TaOsIr2 (P4/mmm, no. 123) by PBE → energy of formation -0.52 eV/atom
CsPd2Hg3 (P6/mmm, no. 191) by PBEsol → energy of formation -0.22 eV/atom
lithium zinc vanadate (Pc, no. 7) by r2SCAN → energy of formation -2.29 eV/atom
CrSeBr (I41md) by r2SCAN → energy of formation -0.95 eV/atom
LiCaN (Cmcm, no. 63) by r2SCAN → energy of formation -0.73 eV/atom; vs observed: LiCaN (Pnma): formation enthalpy -217 kJ/mol (powder, high-temperature oxide melt drop solution calorimetry)
anatase-type ZrO2 (I41/amd) by PBE → energy of formation -3.41 eV/atom; vs observed: ZrO2 (baddeleyite, P21/c): formation enthalpy -258.2 kcal/mol
NaCdSbS3 (C2/c, no. 15) by r2SCAN → energy of formation -0.80 eV/atom
BaAuP (P63/mmc, no. 194) by HSE06 → energy of formation -0.98 eV/atom
ZrNi2Si2 (I4/mmm, no. 139) by r2SCAN → energy of formation -0.84 eV/atom
Hg2InTaO6 (P21/c) by HSE06 → energy of formation -1.48 eV/atom
rock salt lanthanum monotelluride (Fm-3m, no. 225) by PBE → energy of formation -1.59 eV/atom; vs observed: formation enthalpy -279.2 kJ/mol (298 K, Knudsen effusion mass spectrometry)
K4Ta3NbO12 (R-3m, no. 166) by HSE06 → energy of formation -2.70 eV/atom